{"formula": "NiAs-type MnSe", "sg": "P63/mmc, hexagonal", "case": "-1% biaxial strain in the (0001) plane", "xc": "DFT (LDA)", "remark": "without LO-TO splitting", "top zone-centre optical mode [cm-1]": 201}
{"formula": "TiNbCo2", "sg": "Pmm2, orthorhombic", "xc": "SevenNet-0 (machine-learned potential)", "remark": "without LO-TO splitting", "top zone-centre optical mode [cm-1]": 202}
{"formula": "SnSi7", "sg": "R3, rhombohedral", "case": "at 4.5 GPa", "xc": "GFN1-xTB (tight binding)", "remark": "without LO-TO splitting", "top zone-centre optical mode [cm-1]": 496}
{"formula": "Ga4TeSe3", "sg": "P3m1, trigonal", "case": "-0.5% uniaxial strain along [0001]", "xc": "SevenNet-0+D3(BJ) (machine-learned potential)", "remark": "without LO-TO splitting", "top zone-centre optical mode [cm-1]": 282}
{"formula": "orthorhombic PdS2", "xc": "rVV10", "remark": "without LO-TO splitting", "top zone-centre optical mode [cm-1]": 437, "experimental value": "PdS2 (Pbca): highest zone-centre phonon 482 cm⁻¹ (film, 10 nm, polarized Raman)"}
{"formula": "YInAlN3", "sg": "P3m1, trigonal", "xc": "DFT-PBE", "remark": "without LO-TO splitting", "top zone-centre optical mode [cm-1]": 613}
{"formula": "LiZnAlF6", "sg": "P312", "xc": "PET-MAD-S 1.6 (machine-learned potential)", "remark": "without LO-TO splitting", "top zone-centre optical mode [cm-1]": 572}
{"formula": "MgZn4CdSe6", "sg": "C2, monoclinic", "xc": "MACE-MPA-0 (machine-learned potential)", "remark": "without LO-TO splitting", "top zone-centre optical mode [cm-1]": 271}
{"formula": "zinc-blende CdTe", "sg": "F-43m", "xc": "AM05", "remark": "without LO-TO splitting", "top zone-centre optical mode [cm-1]": 138, "experimental value": "highest zone-centre phonon 141 cm⁻¹ (Raman scattering)"}
{"formula": "1T-TiSe2", "sg": "P-3m1, trigonal", "case": "at 3 GPa", "xc": "optB88-vdW", "remark": "without LO-TO splitting", "top zone-centre optical mode [cm-1]": 300}
{"formula": "wurtzite GaN", "sg": "P63mc", "case": "+3% biaxial strain in the (11-20) plane, other dimensions held", "xc": "GFN1-xTB (tight binding)", "remark": "without LO-TO splitting", "top zone-centre optical mode [cm-1]": 417, "experimental value": "unstrained GaN (P63mc): highest zone-centre phonon 692 cm⁻¹ (300 K, inelastic x-ray scattering)"}
{"formula": "rhombohedral Bi2Se3", "sg": "R-3m", "case": "at 3 GPa", "xc": "MACE-MPA-0+D3(BJ) (machine-learned potential)", "remark": "without LO-TO splitting", "top zone-centre optical mode [cm-1]": 204, "experimental value": "Bi2Se3 (R-3m) at ambient pressure: highest zone-centre phonon 172.5 cm⁻¹ (Raman)"}
{"formula": "Bi2ScAlO6", "sg": "P4/mmm, tetragonal", "xc": "MACE-MPA-0 (machine-learned potential)", "remark": "without LO-TO splitting", "top zone-centre optical mode [cm-1]": 700}
{"formula": "TiSiC2", "sg": "P3m1", "case": "-3% uniaxial strain along [0001]", "xc": "DFT-PBE", "remark": "without LO-TO splitting", "top zone-centre optical mode [cm-1]": 812}
{"formula": "B2 NiZn", "xc": "DFT (LDA)", "remark": "without LO-TO splitting", "top zone-centre optical mode [cm-1]": 261}
{"formula": "L12 LaSn3", "sg": "Pm-3m", "case": "+1.5% uniaxial strain along [001]", "xc": "DFT-PBEsol", "remark": "without LO-TO splitting", "top zone-centre optical mode [cm-1]": 147}
{"formula": "B2NAs", "sg": "P-6m2, hexagonal", "xc": "GFN1-xTB (tight binding)", "remark": "doubtful: it relaxed to a cell whose proportions differ from the given one's by over 8%; without LO-TO splitting", "top zone-centre optical mode [cm-1]": 1297}
{"formula": "HfTiSi3Ge", "sg": "Cm, monoclinic", "xc": "PET-OMat-S (machine-learned potential)", "remark": "without LO-TO splitting", "top zone-centre optical mode [cm-1]": 412}
{"formula": "InScAl2O6", "sg": "I-42m, tetragonal", "xc": "MACE-MPA-0 (machine-learned potential)", "remark": "without LO-TO splitting", "top zone-centre optical mode [cm-1]": 840}
{"formula": "TiNbO4", "sg": "Pmn21, orthorhombic", "xc": "SevenNet-l3i5 (machine-learned potential)", "remark": "without LO-TO splitting", "top zone-centre optical mode [cm-1]": 605}
{"formula": "RuCuAl4", "sg": "I422, tetragonal", "xc": "PET-OMat-S (machine-learned potential)", "remark": "without LO-TO splitting", "top zone-centre optical mode [cm-1]": 363}
{"formula": "MnHfO3", "sg": "R-3, rhombohedral", "xc": "SevenNet-l3i5 (machine-learned potential)", "remark": "without LO-TO splitting", "top zone-centre optical mode [cm-1]": 616}
{"formula": "CdHg2SeTe2", "sg": "P3m1, trigonal", "case": "+5.4% shear strain between [1-100] and [11-20]", "xc": "DFT (r2SCAN)", "remark": "without LO-TO splitting", "top zone-centre optical mode [cm-1]": 157}
{"formula": "C3Si", "sg": "P-4m2, tetragonal", "case": "+2% biaxial strain in the (001) plane, other dimensions held", "xc": "RPBE", "remark": "without LO-TO splitting", "top zone-centre optical mode [cm-1]": 994}
{"formula": "Ti2CdPb", "sg": "Pmmm, orthorhombic", "case": "+1.5% biaxial strain in the (001) plane, other dimensions held", "xc": "DFT-PBE", "remark": "without LO-TO splitting", "top zone-centre optical mode [cm-1]": 202}
{"formula": "KSe3Cl", "sg": "R3m, rhombohedral", "xc": "DFT-PBEsol", "remark": "without LO-TO splitting", "top zone-centre optical mode [cm-1]": 294}
{"formula": "CsAgO", "sg": "I4/mmm, tetragonal", "case": "+2% biaxial strain in the (001) plane, other dimensions held", "xc": "PET-MAD-S 1.6 (machine-learned potential)", "remark": "without LO-TO splitting", "top zone-centre optical mode [cm-1]": 478}
{"formula": "NaLiCu2Te2", "sg": "P-3m1, trigonal", "xc": "PET-OMat-S (machine-learned potential)", "remark": "without LO-TO splitting", "top zone-centre optical mode [cm-1]": 294}
{"formula": "SiGe", "sg": "Pmma, orthorhombic", "case": "+1.2% biaxial strain in the (100) plane", "xc": "PET-MAD-S 1.6 (machine-learned potential)", "remark": "without LO-TO splitting", "top zone-centre optical mode [cm-1]": 475, "experimental value": "Si0.5Ge0.5 (diamond-type random alloy, Fd-3m): highest zone-centre phonon 490 cm⁻¹ (film, 300 K, Raman scattering)"}
{"formula": "BaSrRu2O6", "sg": "Amm2, orthorhombic", "xc": "MACE-MPA-0 (machine-learned potential)", "remark": "without LO-TO splitting", "top zone-centre optical mode [cm-1]": 526}
{"formula": "Si5Ge3", "sg": "P-43m, cubic", "xc": "PET-MAD-S 1.6 (machine-learned potential)", "remark": "without LO-TO splitting", "top zone-centre optical mode [cm-1]": 466}
{"formula": "LaIr3Ge2", "sg": "P6/mmm, hexagonal", "case": "+3% uniaxial strain along [1-100]", "xc": "DFT-PBE", "remark": "without LO-TO splitting", "top zone-centre optical mode [cm-1]": 255}